Experimentally, InCl (P213) has a = 12.37 Å (cubic). Calculations on yellow indium(I) chloride with vdW-DF2 yield an a-axis length of 13.055 angstrom.
Measurements on Re3B (Cmcm) find a = 2.89, b = 9.313, c = 7.258 Å (diffraction, on the paper's own axes). With r²SCAN, we obtain for Re3B (Cmcm) an a-axis length of 2.896 angstrom, a lattice parameter b of 9.333 angstrom and a lattice parameter c of 7.283 angstrom.
Experiment gives Ba6Ge25 (P4132) a = 14.563 Å (298 K, XRD). With r²SCAN+D3, we obtain for chiral clathrate Ba6Ge25 an a-axis length of 14.543 angstrom.
As measured, Ti3SiC2 (P63/mmc) has a = 3.058, c = 17.623 Å (diffraction). With RPBE, we obtain for titanium silicon carbide MAX phase an a-axis length of 3.092 angstrom and a lattice parameter c of 17.839 angstrom.
Measurements on CaC2 (I4/mmm) find a = 3.87, c = 6.37 Å (C11 tetragonal). Calculations on calcium carbide (I4/mmm) with MS2 yield an a-axis length of 3.864 angstrom and a lattice parameter c of 6.383 angstrom.
Measurements on Sc5Si3 (P63/mcm) find a = 7.861, c = 5.812 Å (Mn5Si3 type). Calculations on Sc5Si3 (P63/mcm) with r²SCAN+D3 yield an a-axis length of 7.848 angstrom and a lattice parameter c of 5.786 angstrom.
In experiments on Rb2CuCl4 (Cmce), a = 15.534, b = 7.197, c = 7.187 Å (diffraction, on the paper's own axes). Calculations on Rb2CuCl4 (Cmce) with revPBE yield an a-axis length of 16.005 angstrom, a lattice parameter b of 7.650 angstrom and a lattice parameter c of 7.650 angstrom.
Experimentally, MnGeO3 (Pbca) has a = 5.477, b = 19.267, c = 9.248 Å (diffraction, on the paper's own axes). With PBE+D3, we obtain for MnGeO3 (Pbca) (remark: D3 may have made this false) an a-axis length of 5.479 angstrom, a lattice parameter b of 19.387 angstrom and a lattice parameter c of 9.261 angstrom.
Measurements on CsLiSO4 (Pnma) find a = 8.82, b = 5.456, c = 9.456 Å (diffraction, on the paper's own axes). With r²SCANh, we obtain for CsLiSO4 (Pnma) an a-axis length of 8.646 angstrom, a lattice parameter b of 5.445 angstrom and a lattice parameter c of 9.540 angstrom.
With HSE06+D3, we obtain for Ba8Sn4S15 (Pca21) an a-axis length of 28.318 angstrom, a lattice parameter b of 8.354 angstrom and a lattice parameter c of 25.123 angstrom.
In experiments on SmBiW2O9 (Pnma), a = 32.38, b = 5.664, c = 3.996 Å (293 K, diffraction, on the paper's own axes). Calculations on SmBiW2O9 (Pnma) with revTPSS yield an a-axis length of 32.652 angstrom, a lattice parameter b of 5.678 angstrom and a lattice parameter c of 3.999 angstrom.
In experiments on La2S3 (Pnma), a = 7.66, b = 4.22, c = 15.95 Å (diffraction, on the paper's own axes). With HSE06+D3, we obtain for La2S3 (Pnma) an a-axis length of 7.463 angstrom, a lattice parameter b of 4.099 angstrom and a lattice parameter c of 15.607 angstrom.